At the PET-MAD-S 1.6 (machine-learned potential) level, tetragonal Ba2CaScSb2 (P-4m2, #115) (remark: without LO-TO splitting) shows a highest zone-center phonon of 213 cm⁻¹.
At the HSE06 hybrid DFT level, Sc2S (P4/nmm) (remark: without LO-TO splitting) shows a highest zone-center phonon of 351 cm⁻¹.
According to r2SCAN meta-GGA, monoclinic CsRb5Au2Br4 (C2/m, #12) (biaxially strained by -0.5% in the (001) plane) (remark: without LO-TO splitting) has a highest zone-center phonon of 91 cm⁻¹.
According to HSE06 hybrid DFT, tetragonal Zr3CoZn2 (P4/mmm, #123) (remark: not the ground state; doubtful; without LO-TO splitting) has a highest zone-center phonon of 224 cm⁻¹.
At the DFT-LDA level, rhombohedral Al2B3P4Sb (R3m, #160) (remark: without LO-TO splitting) shows a highest zone-center phonon of 768 cm⁻¹.
According to Tersoff (force field), BeO (Pm-3n) (at 5 GPa) (remark: without LO-TO splitting) has a highest zone-center phonon of 1274 cm⁻¹. Experimentally, BeO (bromellite, P63mc) at ambient pressure has a highest zone-centre phonon of 1097 cm⁻¹ (Raman).
At the r²SCAN+D3(BJ) level, trigonal ZrSn2S2Se4 (P3m1, #156) (remark: without LO-TO splitting) shows a highest zone-center phonon of 324 cm⁻¹.
According to r2SCAN meta-GGA, cubic Mn4Co4BiSb3 (P-43m, #215) (remark: doubtful; without LO-TO splitting) has a highest zone-center phonon of 241 cm⁻¹.
At the HSE06+D3(BJ) level, trigonal HfZrTiSe6 (P312, #149) (remark: without LO-TO splitting) shows a highest zone-center phonon of 284 cm⁻¹.
According to PET-OMAD-S (machine-learned potential), GaAl2As2Sb (I-4m2) (remark: without LO-TO splitting) has a highest zone-center phonon of 354 cm⁻¹.
According to DFT (PBEsol), hexagonal SiGe (P63mc, #186) (+1% equibiaxial strain in (10-10), other strain components zero) (remark: without LO-TO splitting) has a highest zone-center phonon of 399 cm⁻¹. When Si0.5Ge0.5 (diamond-type random alloy, Fd-3m) is measured, the highest zone-centre phonon is 490 cm⁻¹ (film, 300 K, Raman scattering).
According to r2SCAN meta-GGA, monoclinic MgGa4O7 (C2/c, #15) (under an applied pressure of 6 GPa) (remark: without LO-TO splitting) has a highest zone-center phonon of 827 cm⁻¹.
According to r2SCAN meta-GGA, CaYIrRh3 (R3m) (+2.4% shear strain between [0001] and [1-100]) (remark: without LO-TO splitting) has a highest zone-center phonon of 256 cm⁻¹.
At the r²SCAN+D3(BJ) level, monoclinic antimony(III) oxide (P21/c, #14) (-3.6% equibiaxial strain in (010), other strain components zero) (remark: doubtful: it relaxed to a cell whose proportions differ from the given one's by over 8%; without LO-TO splitting) shows a highest zone-center phonon of 693 cm⁻¹. When unstrained Sb2O3 (Pccn) is measured, the highest zone-centre phonon is 683 cm⁻¹ (by Raman scattering).
At the DFT (PBEsol) level, MoTa3Nb2C3 (P3m1) (remark: without LO-TO splitting) shows a highest zone-center phonon of 661 cm⁻¹.
At the PET-OMat-S (machine-learned potential) level, orthorhombic RuAu5 (Cmmm, #65) (remark: without LO-TO splitting) shows a highest zone-center phonon of 156 cm⁻¹.